First-principles data

compound  symmetry  system  observed  method  remark  result
monoclinic Y₃In₂Al₃N₈  Cm  -  -  PET-OMAD-S (machine-learned potential)  -  formation energy -0.99 eV per atom
orthorhombic SnCSi₂O₈  Imm2  -  -  r2SCAN  -  theoretical band gap 3.08 eV
Sn3Sb2Te6  C2/m  +1.5% biaxial strain in the (010) plane, other dimensions held  -  PET-OMAD-S (machine-learned potential)  -  energy relative to the unstrained cell 4.256 meV/atom; mean in-plane stress, positive in tension 1.379 GPa
LaAgV2O6  P4/mmm  at 8 GPa  -  PBE  -  lattice constant a 3.795 Å; density 6.731 g/cm³; mean distance to the nearest neighbour 2.037 Å; shortest distance from V to its first shell of neighbours 1.818 Å; change in volume -3.808 %
rhombohedral ordered AgTa₀.₅Nb₀.₅O₃  R3̄  -  -  MACE-MPA-0+D3(BJ) (machine-learned potential)  -  bulk modulus 180 GPa
CoAl2O4  Fd-3m  -  -  r2SCAN  not the ground state  volume 9.5 Å³ per atom
TlBiCr2O6  Pmm2  -  -  r2SCAN  -  net magnetic moment 0.40 μB per atom
cubic Tl₂SnCl₆ (thallium hexachlorostannate)  Fm3̄m  -  -  PBE  -  theoretical smallest direct gap 2.464 eV
CSi3O8  P3  -  -  PBE  -  formation energy -2.24 eV per atom
orthorhombic La₂Ru₆InSi₃  Pmm2  uniaxial strain ε = +3% along [001]  -  PBEsol  -  density of states within about 0.4 eV of the Fermi level 0.810 states/eV per atom; uniaxial stress, positive in tension 2.100 GPa
trigonal K₂TiF₆ (potassium hexafluorotitanate(IV))  P3̄m1  -  volume = 14.63 Å³/atom (diffraction)  r2SCAN  -  volume 14.3 Å³ per atom
cubic HfCo₂  Fd3̄m  -  -  PBE  doubtful  net magnetic moment 0.00 μB per atom
orthorhombic MgZn₂Te₃  Imm2  -  -  PBE+D3  -  formation energy -0.55 eV per atom
orthorhombic Si₂As₂O  Cmc2₁  -  -  PBEsol  -  volume 19.7 Å³ per atom
InBP2  P3m1  -  -  PET-OMat-S (machine-learned potential)  -  lowest optical phonon at the zone centre (negative if imaginary) 101.4 cm⁻¹
hexagonal SnMoSe₂S₂  P6̄m2  -  -  r2SCAN  doubtful: it includes the strain energy of another functional's geometry  formation energy -0.33 eV per atom